Computed values

DFT (PBE) predicts that RbAu3S2 (C2/m) (remark: without LO-TO splitting) has a highest-frequency Γ mode without LO–TO splitting of 357 cm-1. PET-OMat-S (machine-learned potential) predicts that trigonal GaAl$_{2}$AsSb$_{2}$ (No. 156) (remark: without LO-TO splitting) has a highest-frequency Γ mode without LO–TO splitting of 344 cm-1. DFT (PBEsol) predicts that orthorhombic Al$_{3}$AsSb$_{2}$ (No. 44) (remark: without LO-TO splitting) has a highest-frequency Γ mode without LO–TO splitting of 342 cm-1. DFT (PBE) gives tetragonal ScInN$_{2}$ (No. 123) (remark: without LO-TO splitting) a highest-frequency Γ mode without LO–TO splitting of 517 cm-1. r2SCAN meta-GGA predicts that ZrMoN2 (P-6m2) (remark: without LO-TO splitting) has a highest-frequency Γ mode without LO–TO splitting of 604 cm-1. MACE-MPA-0+D3(BJ) (machine-learned potential) gives LaScO3 (P-3m1) (remark: without LO-TO splitting) a highest-frequency Γ mode without LO–TO splitting of 613 cm-1. PBE+D3(BJ) gives monoclinic HfTaSe$_{4}$ (No. 10) (+2.4% biaxial strain in the (100) plane) (remark: without LO-TO splitting) a highest-frequency Γ mode without LO–TO splitting of 234 cm-1. Stillinger-Weber (force field) predicts that tetragonal CdZn$_{2}$Te$_{3}$ (No. 119) (+1.5% shear strain between [001] and [110]) (remark: without LO-TO splitting) has a highest-frequency Γ mode without LO–TO splitting of 270 cm-1. DFT (PBE) gives tetragonal Sb$_{2}$AlAs$_{3}$ (No. 119) (remark: without LO-TO splitting) a highest-frequency Γ mode without LO–TO splitting of 324 cm-1. PBE+D3(BJ) predicts that 3R-WS$_{2}$ (-2% biaxial strain in the (10-10) plane) (remark: without LO-TO splitting) has a highest-frequency Γ mode without LO–TO splitting of 436 cm-1. When WS2 (P63/mmc) is measured, the highest zone-centre phonon is 438 cm⁻¹ (at 300 K, by infrared reflectance, on a pressed pellet). Stillinger-Weber (force field) gives HgZnS2 (P3m1) (remark: without LO-TO splitting) a highest-frequency Γ mode without LO–TO splitting of 450 cm-1. PET-OMat-S (machine-learned potential) gives monoclinic Cd$_{3}$Zn$_{3}$SeTe$_{5}$ (No. 8) (remark: without LO-TO splitting) a highest-frequency Γ mode without LO–TO splitting of 184 cm-1. DFT (PBEsol) predicts that WRu (P-6m2) (remark: without LO-TO splitting) has a highest-frequency Γ mode without LO–TO splitting of 168 cm-1. DFT (PBE) predicts that antiferrodistortive SrTiO$_{3}$ (-2% biaxial strain in the (001) plane) (remark: without LO-TO splitting) has a highest-frequency Γ mode without LO–TO splitting of 816 cm-1. As measured, unstrained SrTiO3 (cubic perovskite, Pm-3m) has a highest zone-centre phonon of 546 cm⁻¹ (earlier experimental reports). PET-OMat-S (machine-learned potential) predicts that Al2AsSb (P3m1) (-1% biaxial strain in the (0001) plane) (remark: without LO-TO splitting) has a highest-frequency Γ mode without LO–TO splitting of 346 cm-1. PBE+D3 gives InN (F-43m) (remark: without LO-TO splitting) a highest-frequency Γ mode without LO–TO splitting of 442 cm-1. When InN (F-43m) is measured, the highest zone-centre phonon is 457 cm⁻¹ (film, Raman scattering).